CdO [Fm-3m, cubic], uniaxial strain ε = +1.6% along [110] / DFT (PBEsol) (remark: without LO-TO splitting) / highest optical phonon frequency at Γ: 265 cm^-1; vs lab value: unstrained CdO (rocksalt, Fm-3m): highest zone-centre phonon = 262 cm⁻¹ (infrared measurements)